crystal	symmetry	system	functional	remark	result	observed
rutile MnF₂	P4₂/mnm, no. 136	-	vdW-DF-cx	-	elastic constant C33 154 GPa; elastic constant C44 25.8 GPa; elastic constant C66 65.4 GPa	C33 = 165.3 GPa (295 K, average of earlier room-temperature measurements), C44 = 31.85 GPa (rutile, single crystal, 300 K, ultrasonic velocity), C66 = 69.7 GPa (295 K, average of earlier room-temperature measurements)
pyrite-type MnSe2	Pa-3	-	HSEsol	-	formation energy -0.73 eV/atom	formation enthalpy = -180.5 kJ/mol (298 K)
monoclinic CaB₄O₇	P2₁/c, no. 14	-	r²SCAN0	-	volume 9.8 Å³/atom	-
monoclinic bismuth molybdenum oxide (Bi₂Mo₂O₉)	P2₁/c, no. 14	-	DFT-HSE06	without LO-TO splitting	highest zone-center phonon frequency 970 cm-1	-
rock-salt CsF	Fm-3m	-	r²SCAN+rVV10	-	bulk modulus 29 GPa	bulk modulus = 23.5 GPa (rock-salt)
cubic FeS₂	-	-	LAK	-	formation energy -0.36 eV/atom	formation enthalpy = -178 kJ/mol (pyrite, 298 K)
AlB2-type ScB₂	P6/mmm, no. 191	-	rVV10	-	lattice constant a 3.143 Å; lattice constant c 3.536 Å	a = 3.148, c = 3.515 Å (295 K, quoted from earlier work)
anti-ReO3 Cu₃N	-	-	vdW-DF3-opt2	without LO-TO splitting	highest zone-center phonon frequency 649 cm-1	Cu3N (cubic anti-ReO3, Pm-3m): highest zone-centre phonon = 629.1 cm⁻¹ (film, FTIR reflectivity and transmissivity)
perovskite CoHoO₃	-	-	DFT-HSE06	4f levels left out	computed band gap 3.21 eV	-
cubic barium strontium titanium oxide (BaSrTi₂O₆)	Fm3̄m, no. 225	-	vdW-DF2	-	volume 13.2 Å³/atom	-
tetragonal ZnNa₂Ge₂Se₆	I4/mcm, no. 140	geometry optimized at the r²SCAN+rVV10 level	LC-ωPBE	-	computed least direct gap 7.24 eV	-
α-GeSe	Pnma	-	r²SCAN+D4	-	formation energy -0.22 eV/atom	formation enthalpy = -50.3 kJ/mol (298.15 K)
tetragonal Zn₃P₂	-	-	BEEF-vdW	-	lattice constant a 8.168 Å; lattice constant c 11.525 Å	a = 8.1, c = 11.45 Å (tetragonal)
rock-salt LaP	Fm-3m	-	r²SCAN+rVV10	-	formation energy -1.82 eV/atom	formation enthalpy = -72.2 kcal/mol (NaCl type)
GdAs	Fm-3m	-	r²SCAN+D3	in its own antiferromagnetic order	net magnetic moment 0.00 μB/atom	-
monoclinic WZnO₄	-	-	BLYP	-	lattice constant a 4.782 Å; lattice constant b 5.942 Å; lattice constant c 4.994 Å; cell angle β 91.32 degrees	a = 4.68, b = 5.712, c = 4.933 Å (wolframite, powder x-ray diffraction, on the paper's own axes)
orthorhombic Ba₄B₁₁O₂₀F	Cmc2₁, no. 36	-	r²SCAN+D3	-	lattice constant a 18.787 Å; lattice constant b 10.673 Å; lattice constant c 8.606 Å	a = 18.811, b = 10.715, c = 8.603 Å (296 K, diffraction, on the paper's own axes)
Nd3Te4	I-43d	-	PBE+D3	-	formation energy -1.47 eV/atom	-
diamond-cubic Ge	Fd-3m	-	rVV10	-	volume 24.5 Å³/atom	volume = 22.63 Å³/atom (298 K, diffraction)
cubic Li	Im3̄m, no. 229	-	PBE0	-	lattice constant a 3.459 Å	a = 3.51 Å (298 K)
1:2 ordered perovskite Ta₂MgBa₃O₉	-	at the r2SCAN+D4 geometry	DFT-r2SCAN	of the electrons alone, at long wavelengths	refractive index 2.06; birefringence 0.0234	-
chalcopyrite AgFeSe2	I-42d	-	revPBE	-	spin moment of Fe 3.19 μB	-
LiCrGe2O6	P21/c	-	PBE0	-	net magnetic moment 0.30 μB/atom	-
Sc3CrO6	R-3	-	B3LYP	-	spin moment of Cr 2.48 μB	-
LiInS2	Pna21	on the r2SCAN structure	evGW0	-	computed band gap 4.10 eV	band gap = 3.56 eV (298 K)
half-Heusler SnNiZr	F4̄3m, no. 216	-	PBE0	-	bulk modulus 135 GPa	-
monoclinic potassium copper indium selenide (K₂CuIn₃Se₆)	C2/c, no. 15	-	AM05	-	volume 29.6 Å³/atom	volume = 28.88 Å³/atom (293 K, diffraction)
dimorphite (As₄S₃)	Pnma, no. 62	-	SCAN	-	volume 28.2 Å³/atom	volume = 26.08 Å³/atom (diffraction)
Mn7SiO12	I41/acd	-	revPBE	-	formation energy -1.69 eV/atom	formation enthalpy = -4261 kJ/mol (braunite, powder, 298.15 K, phase equilibrium with third-law analysis)
tetragonal Sn₂ZnSr₂OS₆	P4̄2₁m, no. 113	-	r²SCANh	-	formation energy -1.43 eV/atom	-
monticellite (MgCaSiO₄)	Pnma, no. 62	-	DFT (LDA)	-	bulk modulus 118 GPa	bulk modulus = 113 GPa (monticellite, single crystal, pressure derivative assumed 4, static compression XRD)
monoclinic manganese tungsten oxide (MnWO₄)	P2/c, no. 13	-	rev-vdW-DF2	-	bulk modulus 132 GPa	bulk modulus = 131 GPa (single crystal, high-pressure single-crystal diffraction of Macavei and Schulz)